We ran MS2 on ZrAl3-type Pd3Tl in I4/mmm (+1% biaxial strain in the (110) plane) and found that its atomic volume is 16.3 A^3/atom.
When Sc4InN5 in I4/m (-2.4% isotropic strain within the (100) plane) is calculated with GGA-PBE, the atomic volume is 11.5 A^3/atom.
When AlB5N6 in R32 (-1.6% axial strain in the [11-20] direction) is calculated with PBE+D3(BJ), the atomic volume is 9.5 A^3/atom.
When Rb3Sb in Fm-3m (at 2 GPa) is calculated with r²SCAN, the atomic volume is 38.4 A^3/atom.
We ran rigid-ion Morse (force field) on Ba3ZrTi2O9 in Cmmm (+1.5% axial strain in the [100] direction) and found that its atomic volume is 13.6 A^3/atom.
When In2CO in P4/mmm is calculated with MACE-MPA-0 (machine-learned potential), the atomic volume is 13.7 A^3/atom.
We ran revPBE on SrAg2Si2 in I4/mmm and found that its atomic volume is 21.1 A^3/atom. When it is measured, the volume is 20.11 Å³/atom (diffraction).
We ran DFT-LDA on Ga3Al2P5 in R3m and found that its atomic volume is 19.8 A^3/atom.
When TaVNb2O10 in Cm is calculated with r²SCAN, the atomic volume is 13.3 A^3/atom.
We ran PET-MAD-S 1.6 (machine-learned potential) on copper thiogallate in P3m1 (-4.5% isotropic strain within the (0001) plane) and found that its atomic volume is 17.7 A^3/atom. Measurements on unstrained CuGaS2 (I-42d) find a volume of 18.72 Å³/atom (diffraction).
When GaScBN3 in P3m1 is calculated with GGA-PBE, the atomic volume is 10.8 A^3/atom.
We ran GGA-PBEsol on CoPd in P-6m2 (-1.2% axial strain in the [11-20] direction) and found that its atomic volume is 12.7 A^3/atom.
When Mg5S4Se in R3m is calculated with vdW-DF-cx, the atomic volume is 24.1 A^3/atom.
When ScBN2 in Pmmn is calculated with SevenNet-l3i5 (machine-learned potential), the atomic volume is 9.9 A^3/atom.
When Cs2FI in R-3m (under an applied pressure of 3 GPa) is calculated with GGA-PBEsol, the atomic volume is 33.1 A^3/atom.
We ran r2SCAN+rVV10 on Ge2SiC in P-6m2 and found that its atomic volume is 20.5 A^3/atom.
We ran GFN1-xTB (tight binding) on Si2CGe in R3m (+3% axial strain in the [0001] direction) and found that its atomic volume is 16.8 A^3/atom.
We ran rev-vdW-DF2 on Ge2SbAlTe5 in P3m1 and found that its atomic volume is 28.4 A^3/atom.
When SiGe7 in P-43m is calculated with GGA-PBE, the atomic volume is 23.5 A^3/atom.
We ran PBE+D3(BJ) on CuIn2 in P-3m1 and found that its atomic volume is 20.5 A^3/atom.
When Mn2CoNi in P4/mmm is calculated with TPSS, the atomic volume is 11.8 A^3/atom.
We ran GGA-PBEsol on PtNi3Ge2Si2 in Pm (-0.5% axial strain in the [010] direction) and found that its atomic volume is 13.3 A^3/atom.
We ran PET-OMat-S (machine-learned potential) on GeBiSbS4 in I-4m2 and found that its atomic volume is 24.2 A^3/atom.
When rock-salt TiN in Fm-3m (+0.75% uniaxial strain along [110]) is calculated with GGA-PBEsol, the atomic volume is 9.3 A^3/atom. As measured, unstrained TiN (Fm-3m) has a volume of 9.51 Å³/atom (diffraction).
We ran MACE-MPA-0+D3(BJ) (machine-learned potential) on La2PbSnO6 in R-3 and found that its atomic volume is 16.2 A^3/atom.
When Ta3W2C5 in I4/mmm (-0.8% isotropic strain within the (001) plane) is calculated with PET-OMAD-S (machine-learned potential), the atomic volume is 10.6 A^3/atom.
When Co3NiFe4 in Im-3m is calculated with EAM (force field), the atomic volume is 11.4 A^3/atom.
We ran rVV10 on GaB3N2As2 in Pmm2 and found that its atomic volume is 14.7 A^3/atom.
When SbSI in Pnma (-1% biaxial strain in the (001) plane) is calculated with MACE-MPA-0+D3(BJ) (machine-learned potential), the atomic volume is 29.4 A^3/atom. In experiments on unstrained SbSI (Pnma), the volume is 29.49 Å³/atom (diffraction).
We ran GGA-PBE on Co2AlCu in P-6m2 and found that its atomic volume is 11.9 A^3/atom.
We ran GGA-PBE on ZrAs in Fm-3m and found that its atomic volume is 20.4 A^3/atom. In experiments on ZrAs (P63/mmc), the volume is 20.16 Å³/atom (diffraction).
We ran EAM (force field) on FePtNi6 in P4/mmm (-1.5% isotropic strain within the (001) plane) and found that its atomic volume is 11.1 A^3/atom.